First-principles data

We ran SCAN+rVV10 on Mo substituting for Hf (next to 6 Hf and 8 Mn) in Hf3Mn2Ir (P4/mmm) (16.7% Mo) and found that its electronic density of states near the Fermi level (within about 0.4 eV) is 0.336 states/eV per atom, its net magnetic moment of the simulation cell (spin only) is 0.000 μB and its largest on-site spin moment is 0.000 μB. When Si4CSn3 (P-4m2, #115) is calculated with DFT-HSE06, the electronic density of states near the Fermi level (within about 0.4 eV) is 0.172 states/eV per atom. When V4CuAgGa2 (Pm) is calculated with DFT-PBEsol, the electronic density of states near the Fermi level (within about 0.4 eV) is 0.721 states/eV per atom, the GH is 59.36 GPa, the Hill Young's modulus EH is 158.1 GPa, the largest normal-mode wavenumber at the simulation cell's Brillouin-zone center is 322.9 cm^-1, the mixing energy relative to V2CuGa and V2AgGa in the P21/m structure is 11.04 meV atom⁻¹ and the νH is 0.331. We ran DFT-r2SCAN on neutral carbon at an interstitial site (C_{i}) in filled skutterudite Pt4LaGe12 (34-atom host supercell) and found that its electronic density of states near the Fermi level (within about 0.4 eV) is 0.364 states/eV per atom. When a substitutional lead impurity at the titanium site (Pb_{Ti}) in NiAs-type TiSe (P63/mmc, #194) (1 in every 18 substituted) is calculated with r2SCAN+rVV10, the electronic density of states near the Fermi level (within about 0.4 eV) is 0.717 states/eV per atom. In the lab, MnB2 (P6/mmm) shows an ordered moment of 2.6 μB (powder, for Mn, neutron diffraction). When MnB2 (P6/mmm, #191) is calculated with DFT-PBEsol, the electronic density of states near the Fermi level (within about 0.4 eV) is 0.270 states/eV per atom and the largest on-site spin moment is 2.177 μB. We ran optB88-vdW on a neutral W vacancy (next to 4 Mo and 4 W) in NbW3Mo2 (P4/mmm) (24-atom cell) and found that its electronic density of states near the Fermi level (within about 0.4 eV) is 0.677 states/eV per atom. We ran r2SCAN-L on a substitutional silver impurity at the nickel site (Ag_{Ni}) in Ni2HfSi2 (I4/mmm, #139) (1 in every 10 substituted) and found that its electronic density of states near the Fermi level (within about 0.4 eV) is 0.504 states/eV per atom.